Relaxed structures from a DFT study of Pb on Ge's site in GeSe2 (I-42d)

They can include metastable forms and reference structures, such as a clean host or a free molecule. Learned potentials proposed many of the starting structures, and made any amorphous part.

A periodic cell (Ge15PbSe32), relaxed in r2SCAN+rVV10:
48
Lattice="-11.5864 0 0 0 -11.5864 0 -5.7932 -5.7932 9.6418" pbc="T T T"
Ge -5.795 -11.59 0.022
Se -4.354 -10.153 1.237
Se -7.224 -7.255 1.188
Se -1.395 -7.272 1.194
Se -10.174 -4.335 1.203
Se -4.364 -4.333 1.19
Se -7.235 -1.457 1.221
Se -1.606 -1.59 1.321
Se -9.95 -9.995 1.362
Ge -5.78 -8.676 2.419
Ge -11.655 -2.954 2.444
Ge -5.809 -2.918 2.427
Ge -11.494 -8.619 2.461
Se -10.193 -13.053 3.574
Se -12.977 -10.115 3.565
Se -7.235 -10.095 3.646
Se -4.319 -7.237 3.602
Se -7.276 -4.354 3.609
Se -4.388 -13.086 3.687
Se -10.105 -7.156 3.706
Se -13.059 -4.405 3.683
Ge -14.449 -8.703 4.769
Ge -8.722 -2.881 4.779
Ge -8.683 -8.654 4.86
Ge -14.498 -2.937 4.863
Se -12.964 -7.285 5.942
Se -13.035 -13.065 6.029
Se -7.281 -12.99 5.959
Se -4.303 -10.159 5.965
Se -10.144 -10.108 6.035
Se -10.213 -4.306 5.95
Se -7.264 -7.195 6.071
Se -4.317 -4.419 6.067
Ge -14.472 -11.598 7.21
Ge -8.708 -11.577 7.218
Ge -14.412 -5.885 7.19
Ge -8.762 -5.719 7.177
Se -7.403 -15.734 8.256
Se -15.773 -7.399 8.348
Se -13.037 -15.98 8.425
Se -15.93 -13.02 8.421
Se -10.125 -13.029 8.447
Se -13.041 -10.147 8.422
Se -7.245 -10.147 8.413
Se -10.108 -7.198 8.456
Pb -5.803 -17.333 9.632
Ge -11.59 -11.584 9.63
Ge -5.796 -11.582 9.622

A periodic cell (Ge15PbSe32, charge +2), relaxed in r2SCAN+rVV10 with forces of up to 0.22 eV/Å left:
48
Lattice="-11.5864 0 0 0 -11.5864 0 -5.7932 -5.7932 9.6418" pbc="T T T"
Ge -5.618 -11.278 0.042
Ge -5.74 -5.883 0.1
Ge -0.085 -5.812 0.081
Se -10.866 -10.799 1.106
Se -1.03 -0.882 1.106
Se -1.573 -7.322 1.176
Se -10.247 -4.289 1.23
Se -4.378 -4.266 1.217
Se -7.341 -0.988 1.284
Se -7.165 -7.301 1.351
Se -4.194 -10.106 1.467
Ge -11.853 -8.951 2.308
Ge -5.881 -2.921 2.417
Ge -11.581 -2.694 2.397
Ge -5.709 -8.664 2.624
Se -10.105 -7.626 3.171
Se -13.16 -4.14 3.409
Se -10.101 -12.914 3.632
Se -7.368 -4.313 3.563
Se -4.468 -13.034 3.678
Se -13.173 -10.195 3.808
Se -7.028 -10.239 3.84
Se -4.349 -7.154 3.837
Ge -8.832 -8.949 4.674
Ge -8.784 -14.446 4.821
Ge -2.97 -14.466 4.861
Ge -14.4 -8.564 4.978
Se -7.687 -7.075 5.644
Se -10.423 -4.274 5.746
Se -12.711 -7.098 5.774
Se -13.135 -12.988 6.049
Se -7.33 -13.042 6.053
Se -10.257 -10.186 6.074
Se -4.273 -9.882 6.332
Se -4.122 -4.492 6.287
Ge -9.027 -5.631 7.056
Ge -8.76 -11.598 7.261
Ge -13.898 -5.721 7.299
Ge -14.513 -11.56 7.383
Pb -5.868 -6.86 7.927
Se -7.298 -16.074 8.047
Se -12.765 -15.611 8.443
Se -10.118 -13.085 8.489
Se -15.986 -13.023 8.524
Se -7.319 -10.151 8.505
Se -10.234 -7.125 8.483
Se -12.956 -10.222 8.563
Se -14.567 -7.339 9.066

A periodic cell (Ge15PbSe32, charge -2), relaxed in r2SCAN+rVV10:
48
Lattice="-11.5864 0 0 0 -11.5864 0 -5.7932 -5.7932 9.6418" pbc="T T T"
Ge -5.781 -0.006 0
Ge -5.78 -5.782 0.127
Pb -11.601 -11.55 0.576
Se -7.35 -7.364 1.105
Se -4.221 -4.193 1.116
Se -9.641 -9.529 1.156
Se -1.322 -7.211 1.208
Se -10.251 -4.354 1.224
Se -1.938 -2.025 1.156
Se -7.186 -1.449 1.248
Se -4.4 -10.143 1.262
Ge -5.872 -8.675 2.418
Ge -11.271 -8.489 2.397
Ge -11.893 -3.062 2.406
Ge -5.709 -2.891 2.423
Se -12.832 -10.035 3.428
Se -10.306 -13.131 3.455
Se -4.306 -7.223 3.484
Se -7.245 -4.353 3.507
Se -4.413 -13.09 3.829
Se -7.17 -10.073 3.815
Se -10.107 -7.061 3.883
Se -13.052 -4.497 3.894
Ge -2.797 -8.672 4.649
Ge -8.763 -2.908 4.672
Ge -8.652 -8.593 4.94
Ge -14.513 -2.977 4.955
Se -7.341 -12.986 5.812
Se -4.224 -10.136 5.834
Se -13.014 -7.286 5.95
Se -13.019 -13.057 6.045
Se -10.144 -4.315 5.971
Se -10.139 -10.081 6.058
Se -7.223 -7.175 6.175
Se -4.354 -4.405 6.183
Ge -8.749 -11.646 7.173
Ge -14.41 -11.507 7.176
Ge -14.521 -5.97 7.291
Ge -8.637 -5.602 7.29
Se -7.211 -10.204 8.248
Se -15.921 -12.955 8.274
Se -13.01 -16.03 8.355
Se -7.299 -15.733 8.433
Se -10.11 -7.154 8.38
Se -10.13 -13.025 8.482
Se -13.011 -10.131 8.473
Se -15.832 -7.374 8.514
Ge -5.781 -11.574 9.544

A periodic cell (Ge15PbSe32, charge -1, atomic moments summing to 0.7 μB), relaxed in r2SCAN+rVV10 with forces of up to 0.11 eV/Å left:
48
Lattice="-11.5864 0 0 0 -11.5864 0 -5.7932 -5.7932 9.6418" pbc="T T T"
Ge -5.785 -11.593 0.043
Pb -11.591 -11.538 0.299
Se -9.778 -9.648 1.218
Se -7.233 -7.264 1.155
Se -1.365 -7.198 1.217
Se -10.203 -4.37 1.224
Se -4.333 -4.301 1.171
Se -1.787 -1.876 1.235
Se -4.368 -10.151 1.275
Se -7.22 -1.451 1.258
Ge -5.788 -8.647 2.432
Ge -11.381 -8.513 2.434
Ge -11.771 -3.035 2.433
Ge -5.791 -2.926 2.44
Se -10.268 -13.091 3.499
Se -12.869 -10.074 3.482
Se -4.256 -7.216 3.538
Se -7.298 -4.365 3.569
Se -4.412 -13.132 3.775
Se -7.17 -10.04 3.755
Se -10.102 -7.075 3.818
Se -13.054 -4.48 3.807
Ge -14.384 -8.695 4.703
Ge -8.762 -2.885 4.728
Ge -8.658 -8.59 4.913
Ge -14.503 -2.987 4.929
Se -7.313 -12.965 5.849
Se -4.258 -10.144 5.869
Se -13.02 -13.065 6.024
Se -10.136 -10.082 6.033
Se -12.971 -7.288 5.96
Se -10.194 -4.29 5.983
Se -7.24 -7.168 6.159
Se -4.336 -4.427 6.161
Ge -14.443 -11.555 7.165
Ge -8.717 -11.597 7.174
Ge -14.463 -5.952 7.261
Ge -8.696 -5.628 7.253
Se -15.918 -12.985 8.332
Se -7.219 -10.171 8.317
Se -13.028 -16.021 8.42
Se -7.356 -15.7 8.36
Se -10.111 -13.03 8.45
Se -13.033 -10.13 8.428
Se -15.794 -7.416 8.44
Se -10.097 -7.158 8.438
Ge -11.573 -11.573 9.633
Ge -5.783 -11.576 9.573

A periodic cell (Ge15PbSe32, charge +1, atomic moments summing to 0.7 μB), relaxed in r2SCAN+rVV10 with forces of up to 0.18 eV/Å left:
48
Lattice="-11.5864 0 0 0 -11.5864 0 -5.7932 -5.7932 9.6418" pbc="T T T"
Ge -5.653 -11.48 0.014
Ge -11.652 -5.808 0.147
Ge -5.781 -5.793 0.108
Se -10.856 -10.757 1.151
Se -1.578 -7.312 1.199
Se -10.219 -4.214 1.208
Se -4.246 -10.077 1.293
Se -7.209 -7.258 1.308
Se -4.324 -4.318 1.274
Se -7.121 -1.312 1.257
Se -1.023 -0.817 1.319
Ge -11.865 -8.932 2.365
Ge -5.762 -8.705 2.509
Ge -5.726 -2.829 2.463
Ge -11.497 -2.654 2.491
Se -10.153 -7.573 3.229
Se -13.051 -4.093 3.501
Se -7.202 -4.26 3.626
Se -9.961 -12.886 3.654
Se -4.331 -12.929 3.671
Se -7.142 -10.273 3.669
Se -13.204 -10.183 3.831
Se -4.389 -7.218 3.753
Ge -8.803 -8.91 4.641
Ge -8.668 -14.444 4.84
Ge -14.479 -14.368 4.883
Ge -14.48 -8.583 4.982
Se -7.617 -7.054 5.54
Se -12.847 -7.056 5.751
Se -10.329 -4.206 5.834
Se -13.069 -12.94 6.142
Se -10.212 -10.148 6.071
Se -4.198 -4.324 6.136
Se -7.272 -13.048 6.155
Se -4.353 -10.01 6.239
Ge -8.92 -5.643 7.032
Ge -14.151 -5.699 7.201
Ge -8.782 -11.618 7.271
Ge -14.502 -11.507 7.398
Se -7.138 -16.188 8.054
Pb -6.158 -7.28 8.133
Se -12.82 -15.779 8.446
Se -10.107 -7.187 8.406
Se -10.182 -13.046 8.502
Se -15.948 -12.983 8.583
Se -7.388 -10.197 8.606
Se -12.996 -10.11 8.576
Se -15.056 -7.227 8.721

A periodic cell (Ge15PbSe32, charge +2), relaxed in r2SCAN+rVV10 with forces of up to 0.10 eV/Å left:
48
Lattice="-11.5864 0 0 0 -11.5864 0 -5.7932 -5.7932 9.6418" pbc="T T T"
Ge -5.74 -5.88 0.087
Ge -0.081 -5.795 0.128
Se -10.873 -10.824 1.135
Se -1.562 -7.348 1.16
Se -4.393 -4.242 1.193
Se -7.357 -0.966 1.234
Se -1.055 -0.865 1.229
Se -7.179 -7.298 1.323
Se -10.252 -4.249 1.253
Se -4.204 -10.108 1.4
Ge -11.841 -8.954 2.324
Ge -5.9 -2.894 2.387
Ge -11.576 -2.684 2.486
Ge -5.712 -8.674 2.574
Se -10.096 -7.638 3.196
Se -13.142 -4.138 3.489
Se -4.469 -13.008 3.626
Se -7.336 -4.313 3.571
Se -10.033 -12.911 3.652
Se -7.011 -10.265 3.801
Se -13.223 -10.181 3.787
Se -4.371 -7.144 3.779
Ge -8.787 -8.952 4.67
Ge -8.725 -14.448 4.847
Ge -3.032 -14.464 4.861
Ge -14.421 -8.521 4.942
Se -7.622 -7.094 5.627
Se -12.745 -7.053 5.729
Se -10.356 -4.236 5.818
Se -13.2 -12.947 6.01
Se -7.282 -13.044 6.101
Se -10.226 -10.153 6.091
Se -4.284 -9.816 6.342
Se -4.192 -4.464 6.271
Ge -8.954 -5.656 7.055
Ge -8.76 -11.611 7.261
Ge -13.958 -5.698 7.253
Ge -14.526 -11.509 7.375
Se -7.206 -16.201 8.111
Pb -5.962 -7.168 8.088
Se -12.791 -15.606 8.39
Se -10.233 -7.143 8.432
Se -10.118 -13.091 8.488
Se -15.98 -12.967 8.536
Se -12.919 -10.205 8.523
Se -7.374 -10.164 8.582
Se -14.565 -7.359 8.994
Ge -11.422 -17.077 9.61

A periodic cell (Ge31PbSe64), relaxed in r2SCAN+rVV10:
96
Lattice="0 -11.5864 -9.6418 -11.5864 0 -9.6418 11.5864 0 -9.6418" pbc="T T T"
Se -1.398 -10.092 -25.3
Ge -2.888 -8.692 -24.1
Se -4.331 -10.147 -22.908
Se 1.48 -10.12 -22.897
Se -1.453 -7.245 -22.893
Ge 2.906 -11.579 -21.691
Se -7.247 -10.181 -20.499
Se -1.449 -10.156 -20.489
Se 4.342 -10.146 -20.466
Se -4.342 -7.234 -20.504
Se 1.461 -7.226 -20.487
Se -1.438 -4.356 -20.498
Ge 0.003 -5.795 -19.285
Ge 5.799 -5.794 -19.261
Se 7.234 -10.15 -18.058
Se -4.358 -10.128 -18.079
Se 1.435 -10.137 -18.075
Se -7.241 -7.247 -18.121
Se -1.438 -7.243 -18.089
Se 4.359 -7.244 -18.062
Se -4.344 -4.34 -18.124
Se 1.408 -4.338 -18.057
Se -9.988 -9.992 -17.925
Se -1.593 -1.582 -17.913
Ge -5.798 -8.666 -16.893
Ge -0.004 -8.688 -16.872
Ge 5.8 -8.692 -16.86
Ge -5.786 -2.926 -16.892
Ge 5.794 -2.899 -16.861
Ge -11.519 -8.615 -16.804
Ge -0.062 -2.968 -16.799
Se -7.238 -10.082 -15.657
Se -1.462 -10.113 -15.668
Se 4.346 -10.13 -15.668
Se 1.442 -7.258 -15.654
Se 7.244 -7.253 -15.654
Se -4.349 -7.213 -15.713
Se -7.237 -4.38 -15.716
Se 4.345 -4.335 -15.658
Se -4.342 -1.51 -15.659
Se 1.402 -1.492 -15.652
Se -10.126 -7.161 -15.554
Se -1.455 -4.426 -15.556
Ge -2.937 -8.673 -14.496
Ge 2.898 -8.698 -14.46
Ge -8.644 -2.919 -14.497
Ge 2.898 -2.89 -14.459
Ge -8.665 -8.644 -14.424
Ge -2.914 -2.946 -14.424
Se -4.422 -10.126 -13.362
Se -7.158 -1.464 -13.366
Se 1.496 -10.189 -13.265
Se -1.499 -7.241 -13.269
Se 4.336 -7.244 -13.264
Se -10.082 -4.351 -13.268
Se 1.462 -4.34 -13.254
Se 7.257 -4.341 -13.259
Se -1.476 -1.466 -13.257
Se 4.34 -1.437 -13.265
Se -7.204 -7.235 -13.207
Se -4.378 -4.35 -13.205
Ge -2.973 -11.527 -12.116
Ge 2.897 -5.797 -12.061
Ge 8.695 -5.791 -12.057
Ge -8.61 -0.068 -12.119
Ge -8.662 -5.787 -12.029
Ge -2.92 -5.805 -12.033
Ge -2.9 -0.007 -12.049
Se -1.606 -9.993 -10.989
Se -9.982 -1.603 -10.999
Se 1.441 -7.232 -10.865
Se 4.342 -4.355 -10.857
Se 1.456 -1.434 -10.851
Se 7.245 -1.411 -10.857
Se -4.341 -7.247 -10.807
Se -1.459 -4.364 -10.85
Se -7.243 -4.343 -10.801
Se -4.342 -1.44 -10.831
Ge 0.002 -5.793 -9.651
Ge 5.795 -5.795 -9.664
Pb -11.579 -0.002 -9.644
Ge -5.791 -0.002 -9.63
Ge 0.004 -0.003 -9.641
Ge 5.793 -0.001 -9.629
Se 1.441 -4.344 -8.453
Se -1.405 -7.246 -8.421
Se -4.349 -4.343 -8.423
Se -1.43 -1.453 -8.433
Se 4.361 -1.458 -8.43
Se -7.229 -1.442 -8.414
Ge 0.007 -2.905 -7.231
Se -1.437 -4.338 -6.016
Se -4.339 -1.462 -6.025
Se 1.464 -1.479 -6.025
Ge -2.887 -2.895 -4.819
Se -1.492 -1.4 -3.624

A periodic cell (Ge31PbSe64, charge +2), relaxed in r2SCAN+rVV10:
96
Lattice="0 -11.5864 -9.6418 -11.5864 0 -9.6418 11.5864 0 -9.6418" pbc="T T T"
Ge -0.135 -8.919 -26.517
Se -1.555 -10.167 -25.12
Ge 2.846 -8.751 -24.135
Se 1.459 -10.172 -22.855
Se -1.442 -7.169 -22.873
Se -4.295 -10.118 -22.821
Ge -2.807 -11.56 -21.671
Se 4.383 -10.134 -20.52
Se -6.957 -9.916 -20.513
Se 1.432 -7.167 -20.489
Se -1.405 -10.13 -20.422
Se -4.281 -7.196 -20.44
Se -1.466 -4.288 -20.421
Ge 5.84 -5.944 -19.355
Ge 5.828 -11.56 -19.295
Ge -5.558 -11.356 -19.308
Ge -5.756 -5.763 -19.255
Ge 0.052 -11.573 -19.228
Ge 0.036 -5.722 -19.243
Se 1.491 -10.097 -18.056
Se 7.276 -10.116 -18.096
Se 4.375 -7.282 -18.08
Se -7.192 -7.238 -18.079
Se -4.31 -4.29 -18.105
Se 1.484 -4.231 -18.087
Se -10.697 -10.806 -18.043
Se -1.377 -7.16 -18.011
Se -0.875 -0.841 -17.979
Se -4.211 -10.102 -17.875
Ge 5.672 -3.07 -16.976
Ge 5.826 -8.708 -16.86
Ge -5.718 -2.836 -16.882
Ge 0.055 -8.66 -16.843
Ge -5.757 -8.622 -16.817
Ge 0.157 -2.743 -16.777
Se -10.164 -7.451 -15.869
Se -1.375 -4.205 -15.755
Se -4.181 -1.395 -15.77
Se 4.407 -10.178 -15.659
Se -7.218 -10.123 -15.686
Se -1.43 -10.063 -15.656
Se -4.328 -7.138 -15.671
Se 4.266 -4.457 -15.705
Se -7.16 -4.298 -15.687
Se 7.206 -7.225 -15.63
Se 1.494 -7.325 -15.514
Se 1.656 -1.454 -15.504
Ge 8.544 -3.028 -14.606
Ge -2.889 -8.597 -14.479
Ge -2.835 -2.84 -14.46
Ge 2.972 -8.794 -14.392
Ge 8.658 -8.613 -14.385
Ge 2.98 -2.996 -14.319
Se -6.94 -1.44 -13.484
Se -4.5 -9.991 -13.431
Se -7.335 -7.192 -13.381
Se -1.422 -7.169 -13.298
Se -4.286 -4.273 -13.254
Se 4.359 -7.258 -13.224
Se 1.477 -4.402 -13.156
Se 7.172 -4.355 -13.224
Se -10.065 -4.149 -13.188
Se -1.381 -1.474 -13.183
Se 4.408 -1.499 -13.168
Se 1.69 -10.35 -13.024
Ge -3.108 -11.419 -12.21
Ge -8.706 -5.762 -12.082
Ge -2.865 -5.766 -12.064
Ge 2.894 -5.883 -11.956
Ge 8.686 -5.746 -12.042
Ge -8.122 -0.009 -12.017
Ge 2.93 -0.027 -12.02
Se -1.36 -10.355 -11.146
Se -4.264 -7.306 -10.925
Se -7.119 -4.45 -10.914
Se 7.271 -1.392 -10.895
Se 1.433 -7.334 -10.78
Se -1.432 -4.405 -10.755
Se 4.325 -4.386 -10.806
Se -4.311 -1.388 -10.817
Se 1.481 -1.443 -10.79
Se -8.786 -1.598 -10.234
Ge -0.027 -5.906 -9.572
Se -4.393 -4.349 -8.564
Se -1.492 -7.447 -8.505
Se 1.423 -4.452 -8.367
Se -1.403 -1.437 -8.392
Se 4.404 -1.423 -8.442
Se -7.28 -1.088 -8.412
Ge 0.01 -2.934 -7.217
Se -4.513 -1.563 -6.17
Se -1.483 -4.4 -6.078
Se 1.445 -1.464 -6.017
Ge 3.004 -2.827 -4.854
Se -1.762 -1.264 -4.002
Pb -0.1 -1.253 -1.516

A periodic cell (Ge31PbSe64, charge -2), relaxed in r2SCAN+rVV10:
96
Lattice="0 -11.5864 -9.6418 -11.5864 0 -9.6418 11.5864 0 -9.6418" pbc="T T T"
Se -1.227 -10.087 -25.451
Ge -2.779 -8.772 -24.211
Se -4.269 -10.165 -22.99
Se 1.475 -10.095 -22.858
Se -1.45 -7.282 -22.95
Ge 2.891 -11.577 -21.69
Ge 2.919 -5.762 -21.631
Se -7.21 -10.173 -20.613
Se -1.459 -4.432 -20.618
Se -1.463 -10.151 -20.476
Se -4.404 -7.251 -20.529
Se 1.446 -7.234 -20.499
Se 4.327 -10.167 -20.44
Ge -5.825 -11.552 -19.295
Ge -0.055 -5.833 -19.316
Ge -5.798 -5.794 -19.207
Ge 5.786 -5.796 -19.233
Pb -0.002 -0.002 -18.722
Se -7.368 -7.342 -18.201
Se -4.226 -4.245 -18.203
Se 7.253 -10.169 -18.082
Se -4.424 -10.105 -18.053
Se 1.418 -10.137 -18.064
Se -9.679 -9.509 -18.145
Se -1.498 -7.295 -18.133
Se -1.917 -2.076 -18.144
Se 4.36 -7.25 -18.026
Se 1.298 -4.425 -18.004
Ge -5.897 -8.653 -16.883
Ge -0.041 -8.684 -16.881
Ge 5.8 -8.738 -16.875
Ge -11.284 -8.505 -16.855
Ge -0.315 -3.085 -16.854
Ge -5.697 -2.934 -16.885
Se -4.394 -7.199 -15.75
Se -7.204 -4.389 -15.757
Se 1.214 -1.5 -15.81
Se -1.504 -10.091 -15.669
Se 4.329 -10.141 -15.665
Se 1.431 -7.264 -15.687
Se 7.299 -7.328 -15.705
Se 4.276 -4.261 -15.71
Se -7.2 -10.073 -15.512
Se -4.397 -1.514 -15.513
Se -10.141 -7.073 -15.347
Se -1.461 -4.515 -15.347
Ge 2.772 -2.814 -14.575
Ge -3.008 -8.67 -14.492
Ge 2.862 -8.712 -14.457
Ge -8.585 -2.92 -14.494
Ge -8.648 -8.603 -14.355
Ge -2.948 -2.981 -14.354
Se -4.405 -10.199 -13.374
Se -7.19 -1.388 -13.376
Se 4.261 -1.419 -13.355
Se 4.322 -7.212 -13.337
Se 7.256 -4.372 -13.335
Se 1.443 -4.303 -13.31
Se 1.458 -10.149 -13.221
Se -1.544 -7.283 -13.245
Se -10.05 -4.306 -13.248
Se -1.483 -1.489 -13.218
Se -7.181 -7.234 -13.091
Se -4.415 -4.349 -13.088
Ge -2.88 -11.486 -12.052
Ge 8.644 -5.874 -12.119
Ge 2.933 -5.714 -12.12
Ge -8.715 -0.108 -12.051
Ge -2.93 -5.826 -11.99
Ge -2.898 -0.011 -12.046
Se 1.443 -7.157 -10.985
Se 7.192 -1.414 -10.977
Se -1.544 -10.06 -10.87
Se -1.461 -4.354 -10.853
Se 4.389 -4.337 -10.881
Se -10.061 -1.533 -10.879
Se -4.339 -1.419 -10.8
Se 1.451 -1.438 -10.844
Se -4.311 -7.263 -10.711
Se -7.292 -4.327 -10.704
Ge 0.046 -5.756 -9.676
Ge 5.818 -0.032 -9.653
Ge -0.002 -0.001 -9.64
Se 1.491 -4.294 -8.498
Se -1.309 -7.162 -8.364
Se -4.37 -4.339 -8.39
Se -1.422 -1.45 -8.421
Se 4.416 -1.476 -8.407
Se -7.257 -1.412 -8.434
Ge -5.806 -2.852 -7.235
Ge 0.035 -2.909 -7.241
Se -1.442 -4.326 -6.049
Se 1.491 -1.5 -6.026
Se -4.336 -1.448 -6.025
Ge -2.868 -2.876 -4.816
Se -1.463 -1.439 -3.583

A periodic cell (Ge31PbSe64, charge -1, atomic moments summing to 0.7 μB), relaxed in r2SCAN+rVV10:
96
Lattice="0 -11.5864 -9.6418 -11.5864 0 -9.6418 11.5864 0 -9.6418" pbc="T T T"
Pb 0.007 -11.583 -28.725
Se -1.311 -10.085 -25.394
Ge -2.839 -8.738 -24.177
Se -4.303 -10.156 -22.965
Se 1.485 -10.1 -22.91
Se -1.453 -7.271 -22.937
Ge 2.899 -11.567 -21.711
Se -7.225 -10.167 -20.56
Se -1.456 -4.388 -20.556
Se 4.338 -10.155 -20.467
Se -1.449 -10.149 -20.51
Se -4.368 -7.239 -20.542
Se 1.454 -7.224 -20.513
Ge -5.795 -11.552 -19.292
Ge 0.003 -11.58 -19.297
Ge -0.018 -5.81 -19.312
Ge 5.797 -5.786 -19.256
Se -7.262 -7.251 -18.158
Se -4.324 -4.319 -18.162
Se 7.234 -10.159 -18.076
Se -4.366 -10.107 -18.076
Se 1.43 -10.128 -18.087
Se -1.461 -7.266 -18.124
Se 4.357 -7.233 -18.055
Se -9.827 -9.72 -18.018
Se 1.366 -4.386 -18.04
Se -1.754 -1.85 -18.017
Ge -0.019 -8.683 -16.886
Ge 5.795 -8.706 -16.882
Ge -5.807 -8.636 -16.898
Ge -5.778 -2.937 -16.899
Ge -11.407 -8.542 -16.826
Ge -0.176 -3.033 -16.827
Se 1.312 -1.488 -15.752
Se -1.469 -10.104 -15.672
Se 4.335 -10.126 -15.679
Se 1.439 -7.256 -15.681
Se 7.273 -7.286 -15.696
Se -4.331 -7.188 -15.744
Se -7.256 -4.386 -15.748
Se 4.313 -4.29 -15.702
Se -7.199 -10.044 -15.606
Se -4.385 -1.529 -15.608
Se -10.138 -7.088 -15.444
Se -1.447 -4.486 -15.448
Ge -2.961 -8.672 -14.5
Ge 2.876 -8.702 -14.466
Ge -8.623 -2.904 -14.499
Ge 2.844 -2.836 -14.539
Ge -8.649 -8.602 -14.407
Ge -2.931 -2.97 -14.41
Se -4.43 -10.167 -13.415
Se -7.152 -1.405 -13.419
Se -1.518 -7.253 -13.264
Se 4.327 -7.218 -13.315
Se 7.261 -4.351 -13.309
Se -10.066 -4.323 -13.261
Se 1.456 -4.299 -13.297
Se -1.482 -1.468 -13.272
Se 4.306 -1.414 -13.329
Se 1.484 -10.167 -13.243
Se -7.186 -7.228 -13.151
Se -4.394 -4.341 -13.151
Ge -2.943 -11.485 -12.105
Ge 2.905 -5.75 -12.113
Ge 8.681 -5.824 -12.11
Ge -8.64 -0.09 -12.107
Ge -2.896 -0.008 -12.067
Ge -8.659 -5.764 -12.016
Ge -2.923 -5.811 -12.02
Se -1.611 -9.985 -10.974
Se -9.975 -1.595 -10.987
Se 1.453 -7.186 -10.922
Se -1.455 -4.349 -10.87
Se 4.364 -4.335 -10.898
Se 1.449 -1.425 -10.874
Se 7.224 -1.406 -10.921
Se -4.318 -7.249 -10.759
Se -7.268 -4.324 -10.753
Se -4.339 -1.419 -10.827
Ge 0.021 -5.764 -9.672
Ge 5.793 -5.786 -9.675
Ge 5.8 -0.019 -9.65
Se 1.463 -4.305 -8.488
Se -1.363 -7.185 -8.395
Se -4.351 -4.334 -8.416
Se 4.369 -1.461 -8.432
Se -7.229 -1.408 -8.429
Se -1.426 -1.441 -8.441
Ge -5.792 -2.868 -7.24
Ge 0.021 -2.892 -7.244
Se -1.44 -4.318 -6.041
Se 1.468 -1.472 -6.026
Se -4.336 -1.447 -6.033
Ge -2.874 -2.871 -4.823
Se -1.482 -1.403 -3.605

A periodic cell (Ge15PbSe32, charge +2), relaxed in HSE06:
48
Lattice="-11.5864 0 0 0 -11.5864 0 -5.7932 -5.7932 9.6418" pbc="T T T"
Ge -5.599 -11.277 0.022
Ge -5.744 -5.882 0.095
Ge -0.096 -5.813 0.085
Se -10.881 -10.836 1.1
Se -1.036 -0.859 1.111
Se -1.547 -7.364 1.151
Se -10.288 -4.268 1.229
Se -4.409 -4.241 1.188
Se -7.156 -7.308 1.346
Se -7.296 -0.976 1.27
Se -4.194 -10.122 1.482
Ge -11.836 -8.968 2.316
Ge -5.91 -2.923 2.401
Ge -11.594 -2.672 2.408
Ge -5.705 -8.673 2.615
Se -10.092 -7.648 3.189
Se -13.15 -4.117 3.439
Se -7.405 -4.309 3.532
Se -10.072 -12.914 3.591
Se -4.515 -13.071 3.693
Se -13.2 -10.184 3.791
Se -7.025 -10.23 3.833
Se -4.372 -7.161 3.844
Ge -8.802 -8.936 4.691
Ge -8.785 -14.444 4.811
Ge -2.994 -14.479 4.87
Ge -14.416 -8.553 4.97
Se -7.66 -7.061 5.649
Se -12.719 -7.114 5.776
Se -10.399 -4.253 5.776
Se -13.185 -12.964 6.022
Se -7.348 -13.054 6.06
Se -10.224 -10.15 6.104
Se -4.113 -4.51 6.299
Se -4.268 -9.842 6.351
Ge -9.002 -5.636 7.05
Ge -8.768 -11.605 7.267
Ge -13.882 -5.731 7.29
Ge -14.535 -11.541 7.369
Pb -5.873 -6.88 7.967
Se -7.285 -16.109 8.096
Se -12.737 -15.626 8.42
Se -10.11 -13.082 8.512
Se -15.987 -12.992 8.526
Se -12.948 -10.242 8.529
Se -7.334 -10.17 8.512
Se -10.22 -7.117 8.456
Se -14.532 -7.324 9.078

A periodic cell (Ge15PbSe32, charge +1, net moment 1 μB), relaxed in HSE06:
48
Lattice="-11.5864 0 0 0 -11.5864 0 -5.7932 -5.7932 9.6418" pbc="T T T"
Ge -5.66 -11.485 0.007
Ge -11.639 -5.795 0.144
Ge -5.781 -5.786 0.109
Se -10.872 -10.784 1.15
Se -1.539 -7.308 1.208
Se -10.238 -4.183 1.195
Se -7.113 -1.318 1.244
Se -4.261 -10.093 1.298
Se -7.198 -7.259 1.302
Se -4.337 -4.319 1.281
Se -1.013 -0.805 1.33
Ge -11.847 -8.943 2.367
Ge -5.763 -8.711 2.5
Ge -5.736 -2.835 2.464
Ge -11.503 -2.646 2.495
Se -10.137 -7.59 3.239
Se -13.054 -4.084 3.508
Se -9.956 -12.893 3.634
Se -7.206 -4.261 3.634
Se -4.349 -12.952 3.688
Se -7.141 -10.262 3.658
Se -13.214 -10.178 3.813
Se -4.411 -7.232 3.752
Ge -8.775 -8.899 4.651
Ge -8.665 -14.435 4.836
Ge -14.486 -14.376 4.889
Ge -14.494 -8.586 4.967
Se -7.59 -7.053 5.57
Se -12.866 -7.068 5.751
Se -10.302 -4.198 5.839
Se -13.084 -12.954 6.149
Se -10.18 -10.134 6.078
Se -4.196 -4.339 6.131
Se -7.281 -13.047 6.154
Se -4.333 -10.002 6.242
Ge -8.917 -5.648 7.034
Ge -14.153 -5.708 7.193
Ge -8.776 -11.612 7.274
Ge -14.499 -11.508 7.394
Se -7.124 -16.217 8.058
Pb -6.182 -7.232 8.171
Se -12.808 -15.795 8.42
Se -10.126 -7.177 8.379
Se -10.192 -13.029 8.497
Se -15.951 -12.961 8.569
Se -7.368 -10.201 8.596
Se -13.011 -10.117 8.586
Se -15.089 -7.213 8.731
